Calculated properties

BaSnS2 (P21/c), on the r2SCAN+rVV10 structure / G₀W₀@r²SCAN, plus r²SCAN's shift by spin-orbit coupling / calculated minimum direct band gap 2.93 eV; vs lab value: band gap 2.4 eV (monoclinic)
rock-salt RbI (Fm-3m) / rVV10 / frequency of the q = 0 transverse optical mode 82.8 cm-1; vs lab value: zone-centre TO phonon 74.3 cm⁻¹ (rock-salt)
diiron arsenide (P4/nmm, #129) / DFT-HSE06 / magnetization M 2.2 Bohr magnetons per atom
K<sub>2</sub>AgIn<sub>3</sub>Se<sub>6</sub> (C2/c, #15) / DFT-PBEsol / volume per atom 30 Å3/atom; vs lab value: volume 29.69 Å³/atom (293 K, diffraction)
phenakite-type FLiBe / BEEF-vdW, with its ensemble's spread / formation energy from the elements -3.2 eV/atom; vs lab value: formation enthalpy -543.4 kcal/mol (298 K)
CaC2-type barium peroxide / revPBE+D3 / high-frequency dielectric constant 3.52
omeiite (OsAs<sub>2</sub>) / revPBE+D3 / formation energy from the elements -0.3 eV/atom
PbTaSe2 (P-6m2) / r²SCAN+rVV10 / E<sub>coh</sub> 4.98 eV/atom